DFT (PBE) predicts that ZrMoSiN (space group R3m, rhombohedral) (lattice fixed to that of ZrNbSiN) has a calculated VBM–CBM gap of 0.00 eV.
DFT-LDA predicts that Fe3NiB2 (space group Fmm2, orthorhombic) (+1.12% shear, axes [001] and [100]) has a calculated VBM–CBM gap of 0.00 eV.
In experiments on unstrained CuInS2 (I-42d), the band gap is 1.39 eV (powder, diffuse reflectance). DFT (PBE) gives chalcopyrite CuInS2 (space group I-42d) (-2% biaxial strain in the (100) plane) a calculated VBM–CBM gap of 0.00 eV.
r2SCAN meta-GGA gives MgW (space group Cmmm, orthorhombic) (biaxially strained by -3% in the (010) plane) a calculated VBM–CBM gap of 0.00 eV.
r2SCAN meta-GGA predicts that Co3Ni2Si10 (space group C2/m, monoclinic) (uniaxially strained by +2% along [001], zero transverse strain) has a calculated VBM–CBM gap of 0.00 eV.
mBJ predicts that InGaTe2 (space group I222) has a calculated VBM–CBM gap of 0.36 eV.
In experiments on C (diamond, Fd-3m) at ambient pressure, the band gap is 5.33 eV (298 K). GW (G0W0 from PBE) predicts that C (space group Fd-3m) (at 3 GPa) has a calculated VBM–CBM gap of 5.41 eV.
HSE06 hybrid DFT predicts that Ga4PAsSb2 (space group Cm, monoclinic) has a calculated VBM–CBM gap of 1.05 eV.
HSE06@PBE predicts that In3Al2GaP3As3 (space group Cm) (-3% uniaxial strain along [001], other dimensions held) has a calculated VBM–CBM gap of 1.91 eV.
PBE0 predicts that TiSi2GeO8 (space group P-1) has a calculated VBM–CBM gap of 4.27 eV.
LDA (VWN) gives TlAgSe (space group P4/mmm, tetragonal) (external pressure of 15 GPa) a calculated VBM–CBM gap of 0.00 eV.
r2SCAN meta-GGA predicts that W3MoS5Se3 (space group P3m1, trigonal) has a calculated VBM–CBM gap of 0.91 eV.
DFT (PBEsol) gives SrNiSi2O6 (space group C2/c, monoclinic) a calculated VBM–CBM gap of 1.39 eV.
r2SCAN meta-GGA predicts that NaZn4Sb2 (space group R-3m, rhombohedral) has a calculated VBM–CBM gap of 0.00 eV.
GLLB-SC gives HfZr3O8 (space group Pmm2) (+2.4% biaxial strain in the (100) plane, other dimensions held) a calculated VBM–CBM gap of 7.20 eV.
In experiments on unstrained AlN (2H, P63mc), the band gap is 6.2 eV (direct). GW (G0W0 from PBE) predicts that 2H-AlN (biaxially strained by +0.75% in the (0001) plane) has a calculated VBM–CBM gap of 5.68 eV.
DFT (PBEsol) predicts that Mn3Fe4Co (space group C2/m, monoclinic) has a calculated VBM–CBM gap of 0.00 eV.
PBE+D3(BJ) gives TiZr2TaSe8 (space group C2/m) (-0.75% biaxial strain in the (100) plane) a calculated VBM–CBM gap of 0.00 eV.
HSE06@PBE gives an ultrathin sheet of BiSb3Se4Te2 (under an in-plane biaxial strain of +1.6%) a calculated VBM–CBM gap of 1.18 eV.
GFN1-xTB (tight binding) gives PbGe11 (space group P3m1) a calculated VBM–CBM gap of 0.00 eV.
DFT (PBE) gives NaBiO2 (space group R-3m, rhombohedral) (biaxially strained by +4.5% in the (10-10) plane) a calculated VBM–CBM gap of 0.86 eV.
revPBE gives BaCoS2 (space group P4/nmm) a calculated VBM–CBM gap of 0.00 eV.
DFT (PBEsol) gives L10 PdZn (space group P4/mmm) (+1% uniaxial strain along [100]) a calculated VBM–CBM gap of 0.00 eV.
SCAN gives BeZnSTe (space group Cm, monoclinic) (biaxially strained by -1.6% in the (001) plane) a calculated VBM–CBM gap of 1.76 eV.